compound & space group & system & functional & remark & result & experimental value \\
\hline
trigonal RbZnBiF6 & P312 & - & r2SCAN & - & mass density 4.548 g/cc; average nearest-neighbor distance ⟨d_NN⟩ 2.159 Å; lattice constant a 5.821 Å; average distance from the Zn site to its 6 nearest neighbors 2.044 Å & - \\
Ca4Cu4SbAs3 & I4mm & at 5 GPa & r2SCAN & - & mean atomic volume 19.0 Å³ per atom & - \\
hexagonal Sc3Al4Ge2 & P-62m & - & SevenNet-l3i5 (machine-learned potential) & without LO-TO splitting & highest-frequency Γ mode without LO–TO splitting 382 cm-1 & - \\
cubic CuAl & Pm-3m & (001) biaxial strain, ε_∥ = +2.4%, ε_⊥ = 0 & PET-OMat-S (machine-learned potential) & - & lowest Γ-point phonon frequency excluding acoustic modes (imaginary reported as negative) 217.7 cm-1 & - \\
monoclinic CsVBr6 & C2/m & - & HSE06 & - & calculated smallest valence-to-conduction band gap at the same k-point 1.387 eV & - \\
LiSnNO & R3m & - & r2SCAN & - & hole conductivity effective mass (directional harmonic mean) 0.898 m_0 & - \\
tetragonal CO2 (carbon dioxide) & P42/mnm & external pressure of 2 GPa & rVV10 & without LO-TO splitting & highest-frequency Γ mode without LO–TO splitting 2279 cm-1 & CO2 (alpha-CO2 (cubic), Pa-3): highest zone-centre phonon 2344 cm⁻¹ (film, 65 K, infrared transmission spectroscopy) \\
BaTeSe2 & P4mm & -1% biaxial strain in the (001) plane & PBEsol & - & lowest Γ-point phonon frequency excluding acoustic modes (imaginary reported as negative) 25.70 cm-1 & - \\
tetragonal LaCoP & I41md & +1.6% biaxial strain parallel to (001) & r2SCAN & - & mean atomic volume 19.1 Å³ per atom & - \\
monoclinic YSeO3F & P21/m & uniaxial strain ε = -0.75% along [100] & LDA & - & calculated smallest valence-to-conduction band gap at the same k-point 4.103 eV & - \\
rhombohedral ordered Mg0.2Zn0.8S0.6Se0.4 & R3m & uniaxial strain ε = +3.6% along [1-100] & PET-OMat-S (machine-learned potential) & - & strain energy per atom 6.634 meV atom⁻¹; stress along the uniaxial loading direction (positive for tension) 2.668 GPa & - \\
monoclinic InGaBP3 & Cm & - & HSE06 & - & calculated band-gap energy 1.20 eV & - \\
monoclinic AcCuF6 & C2/m & external pressure of 5 GPa & HSE06 & - & mean atomic volume 12.2 Å³ per atom & - \\
trigonal Ge2Bi2S5 & P-3m1 & - & LDA & - & single-crystal elastic constant C13 30.20 GPa; single-crystal elastic constant C33 64.13 GPa; single-crystal elastic constant C44 40.29 GPa; polycrystalline Poisson's ratio ν (Hill average) 0.215 & - \\
rhombohedral ZnSiN2 (zinc silicon nitride) & R3m & - & SevenNet-l3i5+D3(BJ) (machine-learned potential) & - & G_H 85.57 GPa; VRH Young's modulus 224.2 GPa; single-crystal elastic constant C11 337.8 GPa; single-crystal elastic constant C12 133.9 GPa; single-crystal elastic constant C13 110.2 GPa; single-crystal elastic constant C33 386.2 GPa & - \\
rhombohedral KCuCl2 & R-3m & +1% biaxial strain parallel to (0001) & SevenNet-l3i5 (machine-learned potential) & - & strain energy per atom 0.160 meV atom⁻¹; mean biaxial stress (tension positive) 0.067 GPa & - \\